Computed values

Cs$_2$ZnP$_2$Se$_6$ in P$\bar{1}$, selenium-site iodine (site 1 of 6), 1 in 24 | RS-DDH (remark: doubtful) | calculated maximum gap around the Fermi energy 1.295 eV | calculated gap between the highest occupied and lowest unoccupied levels 1.295 eV
Cs$_2$TeO$_2$F$_4$ in C2/m, neutral cesium-site vacancy, 36-atom cell | B3LYP | calculated maximum gap around the Fermi energy 4.496 eV | calculated gap between the highest occupied and lowest unoccupied levels 0.362 eV | total spin moment per cell 1 μB | largest local magnetic moment (spin contribution) 0.278 μB
Cd4HgZnTe6 in Cm, neutral Zn-on-Cd antisite (site 2 of 4), 36-atom cell | HSEsol | calculated maximum gap around the Fermi energy 1.134 eV | calculated gap between the highest occupied and lowest unoccupied levels 1.134 eV
Sn2SSe3 in Pmn21 | DFT-r2SCAN | calculated maximum gap around the Fermi energy 0.890 eV | calculated gap between the highest occupied and lowest unoccupied levels 0.890 eV
Pb3SSeTe in P21/m, As substituting for Se, 1 in 4 | DFT-PBEsol | calculated maximum gap around the Fermi energy 0.421 eV | calculated gap between the highest occupied and lowest unoccupied levels 0.000 eV
zircon-type scandium orthovanadate in I4$_1$/amd, vanadium-site iron, 12.5% Fe | DFT-HSE06 | calculated maximum gap around the Fermi energy 2.645 eV | calculated gap between the highest occupied and lowest unoccupied levels 2.645 eV | total spin moment per cell 3 μB | largest local magnetic moment (spin contribution) 2.309 μB [experiment: undoped ScVO4 (I41/amd): optical gap = 3.49 eV (77 K, lowest band of the luminescence excitation spectrum)]
HfSn3S6Se2 in C2/m, neutral S vacancy (next to 3 Sn), 24-atom cell | DD-r2SCANH | calculated maximum gap around the Fermi energy 0.601 eV | calculated gap between the highest occupied and lowest unoccupied levels 0.601 eV
SSeTeZn3 in No. 6 | DD-RSH-CAM | calculated maximum gap around the Fermi energy 2.307 eV | calculated gap between the highest occupied and lowest unoccupied levels 2.307 eV
nickel tantalate in P4$_2$/mnm | DD-RSH-CAM | calculated maximum gap around the Fermi energy 5.106 eV | calculated gap between the highest occupied and lowest unoccupied levels 5.106 eV | largest local magnetic moment (spin contribution) 1.852 μB [experiment: ordered moment = 1.93 μB (tri-rutile, for Ni, 2 K, neutron powder diffraction)]
orthorhombic Al2GaInSb4 in Amm2, no. 38, neutral interstitial Cu atom, 32-atom supercell | r2SCAN-L | calculated maximum gap around the Fermi energy 0.404 eV | calculated gap between the highest occupied and lowest unoccupied levels 0.000 eV
Cd$_3$HgSe$_2$Te$_2$ in Amm2, neutral selenium-site vacancy (next to 2 Cd and 2 Hg), 32-atom cell | PBE0+SOC | calculated maximum gap around the Fermi energy 1.915 eV | calculated gap between the highest occupied and lowest unoccupied levels 1.915 eV
Si in P21/m, neutral Si vacancy (site 1 of 9), 36-atom cell | HISS (remark: doubtful: the cell, or its vacuum, may be too small for this result) | calculated maximum gap around the Fermi energy 1.602 eV | calculated gap between the highest occupied and lowest unoccupied levels 1.602 eV [experiment: undoped Si (cubic, Fd-3m): band gap = 1.12 eV (298 K)]
Li$_{12}$Nb$_4$PO$_{13}$ in P1 | DFT (LDA) (remark: doubtful) | calculated maximum gap around the Fermi energy 0.924 eV
InCrS$_3$, neutral sulfur-site vacancy (next to 1 Cr and 2 In) in a sheet, 20-atom cell | DFT-r2SCAN | calculated maximum gap around the Fermi energy 0.728 eV | calculated gap between the highest occupied and lowest unoccupied levels 0.728 eV
Co$_2$Mn$_3$O$_8$ in C2/m, neutral manganese-site vacancy (site 1 of 2), 26-atom cell | HISS | calculated maximum gap around the Fermi energy 3.010 eV | calculated gap between the highest occupied and lowest unoccupied levels 3.010 eV | total spin moment per cell 1 μB | largest local magnetic moment (spin contribution) 3.123 μB
YHBrI in P$\bar{6}$m2, yttrium-site lanthanum (site 2 of 2), 1 in 8 | PBE0-1/3 | calculated maximum gap around the Fermi energy 5.253 eV | calculated gap between the highest occupied and lowest unoccupied levels 5.253 eV
Cd5ZnS4Se2 in Cm, neutral Cd vacancy (site 2 of 5), 24-atom cell | DFT-HSE06 | calculated maximum gap around the Fermi energy 1.295 eV | calculated gap between the highest occupied and lowest unoccupied levels 0.000 eV | largest local magnetic moment (spin contribution) 0.409 μB
Ge$_2$Bi$_2$S$_2$Te$_3$ in R3m, neutral tellurium-site vacancy (next to 3 Ge), 36-atom cell | DFT-HSE06 | calculated maximum gap around the Fermi energy 0.513 eV | calculated gap between the highest occupied and lowest unoccupied levels 0.054 eV
NaAgGa$_2$S$_4$ in I$\bar{4}$, neutral sulfur on the silver site, 32-atom cell | HSE12 (remark: doubtful) | calculated maximum gap around the Fermi energy 1.929 eV
CsMgTlF4 in I4mm, neutral F vacancy (2-fold site), 35-atom cell | DFT-HSE06 | calculated maximum gap around the Fermi energy 4.067 eV | calculated gap between the highest occupied and lowest unoccupied levels 0.603 eV | total spin moment per cell 1 μB | largest local magnetic moment (spin contribution) 0.049 μB
InGa$_6$As$_7$ in R3m | CAM-B3LYP | calculated maximum gap around the Fermi energy 3.339 eV | calculated gap between the highest occupied and lowest unoccupied levels 3.339 eV
K$_4$BeAs$_2$ in R$\bar{3}$m | DFT-HSE06 | calculated maximum gap around the Fermi energy 1.557 eV | calculated gap between the highest occupied and lowest unoccupied levels 1.557 eV
Mg$_3$Cd$_5$S$_6$Se$_2$ in Cm | DFT-r2SCAN | calculated maximum gap around the Fermi energy 1.974 eV | calculated gap between the highest occupied and lowest unoccupied levels 1.974 eV
FrRb$_2$TaTe$_4$ in I$\bar{4}$2m, neutral tantalum-site vacancy, 32-atom cell | DFT-HSE06 | calculated maximum gap around the Fermi energy 0.890 eV | calculated gap between the highest occupied and lowest unoccupied levels 0.890 eV | total spin moment per cell 3 μB | largest local magnetic moment (spin contribution) 0.491 μB